{"formula": "magnesium indium oxide Mg2In2O5", "sg": "P63/mmc", "xc": "PBE", "remark": "without LO-TO splitting", "top optical phonon [cm-1]": 649}
{"formula": "tantalum niobium nitride TaNbN2", "sg": "P4/mmm", "xc": "PBE", "remark": "without LO-TO splitting", "top optical phonon [cm-1]": 480}
{"formula": "Co4SiGe3", "sg": "R3", "xc": "MACE-MPA-0 (machine-learned potential)", "remark": "without LO-TO splitting", "top optical phonon [cm-1]": 371}
{"formula": "yttrium scandium nitride YScN2", "sg": "P4/mmm", "xc": "PBEsol", "remark": "without LO-TO splitting", "top optical phonon [cm-1]": 525}
{"formula": "rubidium zinc arsenide RbZn4As3", "sg": "P4/mmm", "case": "(001) biaxial strain, ε = +0.75%", "xc": "r²SCAN", "remark": "without LO-TO splitting", "top optical phonon [cm-1]": 229}
{"formula": "SnSiO4", "sg": "Cmmm", "case": "(001) biaxial strain, ε = +0.8%", "xc": "rigid-ion Morse (force field)", "remark": "without LO-TO splitting", "top optical phonon [cm-1]": 922}
{"formula": "gold oxide AuO2", "sg": "Fd-3m", "xc": "MACE-MPA-0 (machine-learned potential)", "remark": "without LO-TO splitting", "top optical phonon [cm-1]": 489}
{"formula": "HfSnSi2O8", "sg": "I-4m2", "xc": "SevenNet-0 (machine-learned potential)", "remark": "without LO-TO splitting", "top optical phonon [cm-1]": 967}
{"formula": "barium zirconium niobium oxide Ba3ZrNb2O9", "sg": "P4/mmm", "xc": "MACE-MPA-0 (machine-learned potential)", "remark": "without LO-TO splitting", "top optical phonon [cm-1]": 603}
{"formula": "Ge5Si", "sg": "Imm2", "xc": "RPBE", "remark": "without LO-TO splitting", "top optical phonon [cm-1]": 360}
{"formula": "rorisite (CaFCl)", "xc": "PBE", "remark": "without LO-TO splitting", "top optical phonon [cm-1]": 327}
{"formula": "CdPb3SeTe3", "sg": "Pmmm", "xc": "PET-OMat-S (machine-learned potential)", "remark": "without LO-TO splitting", "top optical phonon [cm-1]": 120}
{"formula": "Al2SeS", "sg": "R3m", "xc": "SevenNet-l3i5+D3(BJ) (machine-learned potential)", "remark": "without LO-TO splitting", "top optical phonon [cm-1]": 552}
{"formula": "potassium gallium tin oxide KGaSnO4", "sg": "P63", "xc": "MACE-MPA-0+D3(BJ) (machine-learned potential)", "remark": "without LO-TO splitting", "top optical phonon [cm-1]": 848}
{"formula": "nickel zinc germanide NiZnGe2", "sg": "P-3m1", "xc": "PET-OMat-S (machine-learned potential)", "remark": "without LO-TO splitting", "top optical phonon [cm-1]": 262}
{"formula": "zinc-blende SiGe", "sg": "F-43m", "case": "+1% biaxial strain in the (001) plane, other dimensions held", "xc": "GFN1-xTB (tight binding)", "remark": "without LO-TO splitting", "top optical phonon [cm-1]": 320, "measured": "Si0.5Ge0.5 (diamond-type random alloy, Fd-3m): highest zone-centre phonon = 490 cm⁻¹ (film, 300 K, Raman scattering)"}
{"formula": "hafnium zirconium oxide HfZrO4", "sg": "P-4m2", "xc": "PBEsol", "remark": "without LO-TO splitting", "top optical phonon [cm-1]": 665}
{"formula": "AlB5N4P2", "sg": "Amm2", "xc": "MACE-MPA-0+D3(BJ) (machine-learned potential)", "remark": "without LO-TO splitting", "top optical phonon [cm-1]": 1397}
{"formula": "intermetallic Li2InSn", "sg": "Fm-3m", "case": "at a pressure of 2 GPa", "xc": "PET-OMAD-S (machine-learned potential)", "remark": "without LO-TO splitting", "top optical phonon [cm-1]": 315}
{"formula": "MoRuSi", "sg": "F-43m", "xc": "PBEsol", "remark": "without LO-TO splitting", "top optical phonon [cm-1]": 315}
{"formula": "tin lead sulfide SnPb2S3", "sg": "Immm", "xc": "PET-MAD-S 1.6 (machine-learned potential)", "remark": "without LO-TO splitting", "top optical phonon [cm-1]": 207}
{"formula": "MoSSe", "case": "sheet, +2% biaxial strain in its plane", "xc": "PET-OMAD-S (machine-learned potential)", "remark": "without LO-TO splitting", "top optical phonon [cm-1]": 413}
{"formula": "intermetallic Ag3Ni3Sn2", "sg": "P4mm", "xc": "SevenNet-0 (machine-learned potential)", "remark": "without LO-TO splitting", "top optical phonon [cm-1]": 210}
{"formula": "1T-TiSe2", "sg": "P-3m1", "xc": "rev-vdW-DF2", "remark": "without LO-TO splitting", "top optical phonon [cm-1]": 298}